Measurements on undoped V2O5 (Pmmn) find an optical gap of 2.31 eV (powder, diffuse reflectance). HSE06+D3(BJ) predicts that the Se<sub>V</sub> defect (4-fold site) in β-divanadium pentoxide (No. 11) (on 1 of 8 sublattice sites) has a theoretical maximum bandgap in the neighbourhood of the Fermi energy of 1.367 eV, a theoretical energy of the lowest unoccupied state relative to the highest occupied state of 1.222 eV, a M<sub>tot</sub> per cell of 1 μB and a highest spin magnetic moment among all atomic sites of 0.136 μB. HSE06 predicts that Y2Sc3In3N8 (C2/m) has a theoretical maximum bandgap in the neighbourhood of the Fermi energy of 2.548 eV and a theoretical energy of the lowest unoccupied state relative to the highest occupied state of 2.548 eV. HSE06+D3(BJ) predicts that the neutral S<sub>In</sub> defect (site 2 of 2) in Ga<sub>2</sub>In<sub>2</sub>S<sub>3</sub>Se (No. 160) (32 atoms per supercell) (remark: doubtful: a hybrid seldom loses a moment, so this one has probably kept a false state from its start) has a theoretical maximum bandgap in the neighbourhood of the Fermi energy of 1.464 eV, a theoretical energy of the lowest unoccupied state relative to the highest occupied state of 0.000 eV, a M<sub>tot</sub> per cell of 0.000 μB and a highest spin magnetic moment among all atomic sites of 0.000 μB. HSE06 predicts that the N<sub>O</sub> defect (site 2 of 4) in TiCaGe<sub>2</sub>O<sub>7</sub> (No. 5) (on 1 of 21 sublattice sites) has a theoretical maximum bandgap in the neighbourhood of the Fermi energy of 3.265 eV, a theoretical energy of the lowest unoccupied state relative to the highest occupied state of 3.265 eV, a M<sub>tot</sub> per cell of 1 μB and a highest spin magnetic moment among all atomic sites of 0.662 μB. When undoped LiIO3 (P63) is measured, the band gap is 4.0 eV (room-temperature experimental gap). r2SCAN predicts that the Pb<sub>Li</sub> defect in lithium iodate (No. 143) (on 1 of 6 sublattice sites) has a theoretical maximum bandgap in the neighbourhood of the Fermi energy of 2.937 eV and a theoretical energy of the lowest unoccupied state relative to the highest occupied state of 0.000 eV. GW (G₀W₀@r²SCAN) predicts that the N<sub>O</sub> defect (next to 1 Hf and 2 Sn) in SnHf<sub>2</sub>GeO<sub>8</sub> (No. 47) (on 1 of 24 sublattice sites) has a theoretical maximum bandgap in the neighbourhood of the Fermi energy of 2.741 eV and a theoretical energy of the lowest unoccupied state relative to the highest occupied state of 2.741 eV. r2SCAN gives ZrAl<sub>2</sub>PbO<sub>6</sub> (No. 146) a theoretical maximum bandgap in the neighbourhood of the Fermi energy of 3.492 eV and a theoretical energy of the lowest unoccupied state relative to the highest occupied state of 3.492 eV. HSE06 gives the Na<sub>Ni</sub> defect in barium nickel trioxide (No. 186) (on 1 of 6 sublattice sites) a theoretical maximum bandgap in the neighbourhood of the Fermi energy of 1.723 eV, a theoretical energy of the lowest unoccupied state relative to the highest occupied state of 0.270 eV, a M<sub>tot</sub> per cell of 3 μB and a highest spin magnetic moment among all atomic sites of 0.420 μB. revM06 gives La3YSc2O9 (Cm) a theoretical maximum bandgap in the neighbourhood of the Fermi energy of 6.814 eV and a theoretical energy of the lowest unoccupied state relative to the highest occupied state of 6.814 eV. Experimentally, undoped MgSiN2 (wurtzite-type superstructure, orthorhombic, Pna21) has a band gap of 5.6 eV (powder, X-ray absorption and emission spectroscopy). HSE06 predicts that the Ge<sub>N</sub> defect (site 2 of 2) in β-NaFeO2-type magnesium silicon nitride (on 1 of 16 sublattice sites) has a theoretical maximum bandgap in the neighbourhood of the Fermi energy of 2.010 eV, a theoretical energy of the lowest unoccupied state relative to the highest occupied state of 1.313 eV, a M<sub>tot</sub> per cell of 1 μB and a highest spin magnetic moment among all atomic sites of 0.235 μB. Experimentally, undoped Sn2TiO4 (P42/mbc) has a band gap of 1.5 eV (powder, surface photovoltage spectroscopy). DD-RSH-CAM predicts that Fe substituting for Ti in Sn2TiO4 (P42/mbc) (1 in 4) has a theoretical maximum bandgap in the neighbourhood of the Fermi energy of 1.480 eV, a theoretical energy of the lowest unoccupied state relative to the highest occupied state of 0.000 eV, a M<sub>tot</sub> per cell of 6 μB and a highest spin magnetic moment among all atomic sites of 4.371 μB. HSE06 predicts that the neutral v<sub>Zn</sub> defect (site 2 of 6) in Zn<sub>6</sub>MgTe<sub>7</sub> (No. 160) (42 atoms per supercell) has a theoretical maximum bandgap in the neighbourhood of the Fermi energy of 1.802 eV and a theoretical energy of the lowest unoccupied state relative to the highest occupied state of 0.000 eV. In the lab, undoped MgGeP2 (sphalerite, F-43m) shows a band gap of 2.0 eV. HSE06 gives Be substituting for Ge in MgGeP2 (I-42d) (1 in 8) a theoretical maximum bandgap in the neighbourhood of the Fermi energy of 2.038 eV and a theoretical energy of the lowest unoccupied state relative to the highest occupied state of 0.000 eV. RS-DDH predicts that Ag<sub>3</sub>Rb<sub>2</sub>FrAs<sub>2</sub> (No. 166) has a theoretical maximum bandgap in the neighbourhood of the Fermi energy of 2.023 eV and a theoretical energy of the lowest unoccupied state relative to the highest occupied state of 2.023 eV. HSE06 gives the neutral W<sub>Mo</sub> defect (site 2 of 3) in Mo<sub>3</sub>WSe<sub>2</sub>Te<sub>6</sub> (No. 8) (24 atoms per supercell) a theoretical maximum bandgap in the neighbourhood of the Fermi energy of 1.007 eV and a theoretical energy of the lowest unoccupied state relative to the highest occupied state of 1.007 eV. In the lab, undoped As2SSe2 (amorphous) shows an optical gap of 1.62 eV (298 K, glass; edge at 15% transmission, 0.178 cm thick (absorption about 8 cm-1), optical transmission). HSE06+D3(BJ) predicts that the Sb<sub>Se</sub> defect (3-fold site) in As<sub>2</sub>SSe<sub>2</sub> (No. 12) (on 1 of 12 sublattice sites) has a theoretical maximum bandgap in the neighbourhood of the Fermi energy of 0.863 eV and a theoretical energy of the lowest unoccupied state relative to the highest occupied state of 0.000 eV. OFR2 gives Zn substituting for Al (site 2 of 7) in InAl7As8 (R3m) (1 in 21) a theoretical maximum bandgap in the neighbourhood of the Fermi energy of 1.111 eV and a theoretical energy of the lowest unoccupied state relative to the highest occupied state of 0.000 eV. MS1 predicts that the neutral v<sub>F</sub> defect in Ba<sub>2</sub>F<sub>2</sub>BrI (No. 99) (24 atoms per supercell) has a theoretical maximum bandgap in the neighbourhood of the Fermi energy of 3.219 eV and a theoretical energy of the lowest unoccupied state relative to the highest occupied state of 1.229 eV. v2-sregTM predicts that the Zn<sub>Li</sub> defect (site 2 of 2) in YLaLi<sub>2</sub>Te<sub>4</sub> (No. 10) (on 1 of 8 sublattice sites) has a theoretical maximum bandgap in the neighbourhood of the Fermi energy of 1.066 eV and a theoretical energy of the lowest unoccupied state relative to the highest occupied state of 0.000 eV. WC gives the neutral v<sub>F</sub> defect in AgF<sub>2</sub>H (No. 166) (32 atoms per supercell) (remark: doubtful: the moment doesn't fit the electron count, so bands are partly filled on this k-mesh) a theoretical maximum bandgap in the neighbourhood of the Fermi energy of 1.003 eV and a theoretical energy of the lowest unoccupied state relative to the highest occupied state of 0.000 eV. PBEsol gives the neutral Cu<sub>i</sub> defect in TlKCl<sub>2</sub> (No. 123) (32 atoms per supercell) a theoretical maximum bandgap in the neighbourhood of the Fermi energy of 1.230 eV and a theoretical energy of the lowest unoccupied state relative to the highest occupied state of 0.000 eV. evGW@r²SCAN gives Sc substituting for La in Ba2LaFeO6 (Fm-3m) (1 in 4) a theoretical maximum bandgap in the neighbourhood of the Fermi energy of 1.745 eV and a theoretical energy of the lowest unoccupied state relative to the highest occupied state of 1.745 eV. HSE06 predicts that the neutral O<sub>i</sub> defect in BiRhBaO<sub>6</sub> (No. 149) (27 atoms per supercell) (remark: doubtful) has a theoretical maximum bandgap in the neighbourhood of the Fermi energy of 1.197 eV. Experimentally, In5CuS4Se4 (phase not stated) has a band gap of 1.3 eV (film, spray pyrolysis). SG4 gives In<sub>5</sub>CuS<sub>4</sub>Se<sub>4</sub> (No. 111) a theoretical maximum bandgap in the neighbourhood of the Fermi energy of 0.343 eV and a theoretical energy of the lowest unoccupied state relative to the highest occupied state of 0.343 eV.